At the HSE06@PBE level, a film, in (100) orientation, of zirconia (ZrO2) (≈10 Å thick, O → S substitution at the outermost O sites) shows an ionization potential of 7.2 eV.
At the HSE06 level, a nanosheet of Pb8Se5S3 (remark: doubtful) shows an ionization potential of 7.1 eV.
At the LDA level, a (11-20)-oriented surface of trigonal InGaNAs [No. 156] (7.6 Å thin film) shows an ionization potential of 5.3 eV.
According to HSEsol, the (11-20) surface of In2GaAs3 [P3m1] (4.2 Å film) has an ionization potential of 5.6 eV.
According to LDA, a film, in (010) orientation, of Ga2AlAsSb2 (film thickness ca. 9 Å, Miller indices {100} referred to the underlying tetragonal lattice) has an ionization potential of 4.8 eV.
At the HSE06@PBE level, a (0001)-oriented surface of low quartz (silica) (5.5 Å thin film) shows an ionization potential of 9.7 eV. Measurements on SiO2 (amorphous) find an ionisation energy of 9.4 eV.
According to PBE, the (11-20) surface of Hg2SeTe [P3m1] (6.9 Å film) has an ionization potential of 5.4 eV.
At the HSE06@PBE level, a nanosheet of 3R-molybdenum disulfide (number of layers: 2) (remark: doubtful) shows an ionization potential of 5.6 eV. When MoS2 (2H monolayer, P63/mmc) is measured, the ionisation energy is 6.02 eV (monolayer, UPS).
According to PBE+D3, a (010)-oriented surface of monoclinic GeSiO4 [No. 14] (8.7 Å thin film) has an ionization potential of 8.4 eV.
According to PBEsol, a (100)-oriented surface of tetragonal GaAlWO6 [No. 113] (6.9 Å thin film) has an ionization potential of 7.6 eV.
According to HSE06, the (001) surface of diamond-cubic Ge [Fd-3m] (5.8 Å film, hydrogen-capped) has an ionization potential of 5.5 eV.
At the LDA level, a (11-20)-oriented surface of trigonal GeSi2 [No. 156] (slab thickness 5.9 Å, H-passivated) shows an ionization potential of 4.9 eV.